| Compound | Space group | System | experiment | Functional | Remark | Result |
|---|---|---|---|---|---|---|
| L21 AlRu2Nb | - | Cd_Al defect, 1 in every 8 substituted | - | rVV10 | - | density of states N(E) averaged over approximately EF ± 0.4 eV 0.272 states/eV per atom |
| SnSi2 | P2/m | N_Si defect (site 2 of 4), 1 in every 16 substituted | - | DFT-LDA | doubtful: it includes the strain energy of another functional's geometry | substitution energy E_sub 0.22 eV |
| HoTlS2 | R-3m | (11-20) surface, 4.0 Å film | - | r2SCAN meta-GGA | not the ground state | magnetization M 1.00 μ_B/atom |
| Cs2As2P | Fmmm | - | - | r2SCAN meta-GGA | - | average volume per atom 39.4 Å^3/atom |
| In2F3 | C2/m | (010) surface, 4.3 Å thick layer | - | HSE06 hybrid DFT | - | calculated direct gap Eg,dir 3.071 eV |
| CuIr | C2/m | (010) surface, 8.0 Å thick layer | - | HSE03 | - | calculated band gap 0.00 eV |
| In2SSeTe | - | Se_Te^0 defect in a sheet, 35 atoms/cell | - | DFT (PBEsol) | doubtful | work function φ 4.99 eV |
| TaSeTe | P3m1 | 2D slab, 1L nanosheet | - | r2SCAN+D3(BJ) | - | cleaving energy 0.46 J m-2 |
| CrAl3 | I4/mmm | Mn substituting for Cr, 1 in 8 | - | HISS | - | density of states N(E) averaged over approximately EF ± 0.4 eV 0.205 states/eV per atom; degree of spin polarisation around EF -2.26 %; net spin magnetisation per cell 0.123 μ_B; largest single-site spin moment (m_max) 4.046 μ_B |
| CdCu2SiS4 | I-42m | (100) surface, 8.1 Å thick layer | - | HISS | doubtful: it includes the strain energy of another functional's geometry | surface formation energy 0.94 J m-2 |
| ordered Mg0.25Zn0.75S0.5Te0.25Se0.25 | Pm | - | - | HSE06 hybrid DFT | doubtful: it includes the strain energy of another functional's geometry | formation energy per atom -0.92 eV/atom |
| La4Mg4N4SO3 | Cm | - | - | TPSS | doubtful: it includes the strain energy of another functional's geometry | formation energy per atom -1.71 eV/atom |
| MoO3-II | P21/m | - | MoO3 (orthorhombic alpha-MoO3, Pnma): band gap 3.2 eV | DFT-LDA | - | calculated maximum gap around the Fermi energy 1.870 eV; calculated energy gap between occupied and unoccupied states 1.870 eV |
| V3S2 | I4/mmm | - | - | HSE06+D3(BJ) | - | calculated band gap 0.00 eV |
| GaAl4As4Sb | Cm | - | - | HSE06 hybrid DFT | - | unit cell dimension a 7.069 Å; b-axis lattice constant 4.082 Å; length of lattice vector c 16.86 Å; theoretical density 4.129 g/cc; mean nearest-neighbour distance 2.475 Å; average nearest-neighbor distance around Ga (CN = 4) 2.483 Å |
| Al3Cu2 | P-3m1 | As_Al defect (6-fold site), 1 in every 18 substituted | - | SevenNet-0 (machine-learned potential) | - | substitution energy E_sub 1.20 eV |
| Ru2RhCo3 | P3m1 | (11-20) surface, 7.9 Å film | - | MACE-MPA-0 (machine-learned potential) | - | surface formation energy 2.55 J m-2 |
| Ba2SiTeS3 | Cc | - | - | PET-OMat-S (machine-learned potential) | - | vt (polycrystal) 1.862 km/s; elastic-constant Debye temperature TD 196.1 K |
| CrNaSe2 | R3m | - | CrNaSe2 (R-3m): saturation moment per atom 0.75 μB (single crystal, in a saturating field, 2 K, SQUID magnetometry) | r2SCAN+rVV10 | - | magnetization M 0.75 μ_B/atom |
| SrAuCuSi2 | I-4m2 | (100) surface, 4.2 Å film | - | WC | - | work function φ 3.09 eV |
| L10 CoPt | P4/mmm | - | net moment 1.2 μB/atom | PBEsol+SOC | - | magnetization M 1.09 μ_B/atom |
| Mo3Ti2Si4 | P21/c | In_Si defect (next to 4 Mo, 1 Si and 4 Ti), 1 in every 16 substituted | - | r2SCAN meta-GGA | - | density of states N(E) averaged over approximately EF ± 0.4 eV 0.654 states/eV per atom |
| SnAuLaCa | F-43m | Au_Ca^0 defect, 32-atom cell, μi = μi(pure element) | - | HSE06 hybrid DFT | doubtful: it includes the strain energy of another functional's geometry | ΔEf 1.37 eV |
| Au2YMg | P4/mmm | V_Y^0 defect, 32-atom cell, μi = μi(pure element) | - | PET-OMat-S (machine-learned potential) | - | ΔEf 1.74 eV |
| ordered Ga0.875Al0.125Te0.5Se0.5 | P3m1 | Si_Ga defect (site 5 of 7), 1 in every 21 substituted | - | MACE-MPA-0 (machine-learned potential) | doubtful: it includes the strain energy of another functional's geometry | substitution energy E_sub 0.56 eV |
| SrH2S2 | P-3m1 | 2D slab, number of layers: 2 | - | r2SCAN+D3(BJ) | - | calculated band gap 4.17 eV |
| ordered Ga0.5Al0.5Sb | Cm | - | - | DFT (PBEsol) | - | hole conductivity effective mass (directional harmonic mean) 0.079 m_0 |
| Pb2CaTe3 | Immm | (010) surface, 16.0 Å thick layer | - | DFT-LDA | - | IP 4.86 eV |
| Ga2Ca2Sr | I4/mmm | (100) surface, 14.5 Å thick layer | - | r2SCAN+SOC | - | calculated band gap 0.00 eV |
| V5W3 | Cmmm | - | - | DFT (PBEsol) | - | bulk elastic modulus 244 GPa |
| Nb3Ti4 | I4/mmm | (110) surface, 11.5 Å thick layer | - | r2SCAN meta-GGA | - | surface formation energy 2.01 J m-2 |
| Y3ScAl4 | P4/mmm | (110) surface, 12.4 Å film | - | DFT (PBEsol) | - | work function φ 3.59 eV |